According to HSE06, Zn2SnSiP4 (I-4) has a calculated band gap of 1.9 eV.

According to GW (G0W0@r2SCAN), Sr20BiAu7O32 (I-42m, tetragonal) (start: r²SCAN) has a calculated band gap of 1.8 eV.

At the HSE06 level, K2ZnGeO4 (Pca21, orthorhombic) shows a calculated band gap of 4.8 eV.

According to G0W0@HSE06 with spin-orbit coupling, Ca8Nb7VO24(O2)4 (P1) (start: HSE06) has a calculated band gap of 4.2 eV.

According to HSEsol, InAlO3 (P63/mmc) has a calculated band gap of 4.2 eV.

At the HSE06 level, CuHg2BSe4 (I-4, tetragonal) shows a calculated band gap of 0.7 eV.

At the GW (G0W0@r2SCAN) level, Ca2MgSi2O7 (P-421m, tetragonal) shows a calculated band gap of 7.8 eV. In experiments on it, the optical gap is 7.0 eV (roughly, between 10 K and room temperature, from the excitation spectra of Eu²⁺).

At the r2SCAN level, Ag2Ga2TeSe3 (C2, monoclinic) shows a calculated band gap of 0.8 eV.

At the HSE06 level, Ga4SnO8 (C2/m) shows a calculated band gap of 4.0 eV.

At the HSE06 level, Li4C3 (C2/m, monoclinic) shows a calculated band gap of 1.6 eV.

At the HSE06 level, Hg7Cd24PdTe32 (Cmm2, orthorhombic) shows a calculated band gap of 0.5 eV.

According to r2SCANh, ThOTe (P4/nmm, tetragonal) has a calculated band gap of 1.6 eV. When ThOTe (P4/nmm) is measured, the optical gap is 1.45 eV (at an unstated temperature, by optical absorption, on a single crystal).

According to r2SCAN, ZrFe2Si2 (Pbcm, orthorhombic) (without spin polarization) has a calculated band gap of 0.0 eV.

According to r2SCAN, HeLa16 (P3m1, trigonal) (without spin polarization) has a calculated band gap of 0.0 eV.

At the r2SCAN level, ScZr11 (P6/mmm, hexagonal) shows a calculated band gap of 0.0 eV.

At the HSE06 level, RbNa(OH)2 (I4/mcm) shows a calculated band gap of 5.4 eV.

According to HSE06, ScSbS3 (R3m, rhombohedral) has a calculated band gap of 1.7 eV.

According to r2SCAN, LiMoSbO6 (Pna21, orthorhombic) has a calculated band gap of 2.7 eV.

According to GW (G0W0@r2SCAN), Zr5Ti7O24 (Pc, monoclinic) (start: r²SCAN) has a calculated band gap of 5.0 eV.

According to r2SCAN, Ag2BeSiS4 (Pc, monoclinic) has a calculated band gap of 2.9 eV.

At the HSE06 level, Hf2BN (Cmcm, orthorhombic) shows a calculated band gap of 0.0 eV.

At the evGW0 level, AgCd2AlTe4 (I-42m) shows a calculated band gap of 2.1 eV.

According to HSE06, Pb3Sb2Te2S4 (R-3m, rhombohedral) has a calculated band gap of 0.6 eV.

According to PBEsol, Nb12InSn3 (Pmmm) has a calculated band gap of 0.0 eV.